DFT results

Within HISS, MoNbW₂C₂ (No. 6) is found to have a N(E) within ~0.2 eV of EF of 0.333 states/eV per atom. Within MACE-MPA-0 (machine-learned potential), BaPd₂Sn (No. 166) (keeping the BaRh₂Sn lattice) is found to have a lowest zone-center optical phonon frequency (negative if imaginary) of 48.57 cm^-1. Within MACE-MPA-0 (machine-learned potential), Ga₇P₂N₄Sb (No. 160) is found to have an enthalpy of formation of -0.18 eV/atom. Within optB88-vdW, Ta₂Zr₂GeSi (No. 99) (keeping the Ta₂V₂GeSi lattice) is found to have a N(E) within ~0.2 eV of EF of 0.532 states/eV per atom. Mg₂PN₃ (No. 36) (biaxially strained by +2% in the (100) plane) was studied in DFT (LDA), where its mean clamped-ion dielectric constant equals 4.245 and its long-wavelength index of refraction (isotropic average) equals 2.060. Within optPBE-vdW, SnCdSe₂ (No. 59) is found to have a cell volume per atom of 30.2 A^3/atom. Bi2S2ICl (Pm) was studied in DFT (LDA), where its maximum phonon frequency at Γ (simulation cell) equals 257.1 cm^-1. InGa3PAs3 (R3m) was studied in GFN1-xTB (tight binding) (remark: without LO-TO splitting), where its highest Γ-point phonon frequency equals 338 cm^-1. Within revTPSS, ordered Sn₀.₂₅Si₀.₇₅O₂ (No. 12) is found to have a calculated lowest direct bandgap of 3.650 eV. MgLaGa₂ (No. 123) was studied in SCAN, where its enthalpy of formation equals -0.44 eV/atom. BaGa₃Si (No. 107) was studied in DFT (LDA), where its enthalpy of formation equals -0.42 eV/atom. CoSb2 (I4/mcm) was studied in MACE-MPA-0 (machine-learned potential), where its cell volume per atom equals 19.6 A^3/atom. TaNbAu3 (Cmcm) was studied in DFT (r2SCAN), where its cell volume per atom equals 17.4 A^3/atom. Within WC, HfZrCO (R3m) is found to have a N(E) within ~0.2 eV of EF of 0.126 states/eV per atom. YCuSTe (No. 166) was studied in DFT (r2SCAN), where its cell volume per atom equals 23.7 A^3/atom. SnZrI₆ (No. 148) was studied in DFT (PBEsol), where its density equals 5.223 g/cc, its avg. NN distance rNN equals 2.879 Å, its a-axis length equals 7.323 Å, its unit-cell edge length c equals 19.95 Å and its average distance from I to the nearest atom equals 2.842 Å. W₈AlB₃ (No. 89) was studied in PET-OMat-S (machine-learned potential), where its enthalpy of formation equals -0.12 eV/atom. Nb₂V₃Ni (No. 166) was studied in DFT (r2SCAN), where its density equals 7.596 g/cc, its avg. NN distance rNN equals 2.605 Å, its a-axis length equals 4.909 Å, its unit-cell edge length c equals 12.48 Å and its avg. NN distance at the Nb site (16 neighbors) equals 2.948 Å. Within hybrid DFT (HSE06), RuAsP (Pmn21) (+2% biaxial strain in the (001) plane) is found to have a calculated lowest direct bandgap of 1.493 eV. Within PET-MAD-S 1.6 (machine-learned potential), 4H-germanium (biaxially strained by +1.2% in the (112̄0) plane) is found to have a cell volume per atom of 23.4 A^3/atom. Experimentally, unstrained Ge (Fd-3m) has a volume of 22.64 Å³/atom (298 K, diffraction). Cs₄Ca₂TeS₃ (No. 8) was studied in PET-OMat-S (machine-learned potential), where its enthalpy of formation equals -1.40 eV/atom. Na₂AlGaTe₄ (No. 121) was studied in DFT (r2SCAN), where its density equals 4.630 g/cc, its avg. NN distance rNN equals 2.842 Å, its a-axis length equals 8.265 Å, its unit-cell edge length c equals 6.858 Å and its avg. NN distance at the Te site (2 neighbors) equals 2.647 Å. CaLa₂SnO₆ (No. 146) was studied in hybrid DFT (HSE06), where its calculated band gap equals 5.56 eV. ω-Ta (P6/mmm) was studied in PET-OMat-S (machine-learned potential) (remark: without LO-TO splitting), where its highest Γ-point phonon frequency equals 145 cm^-1.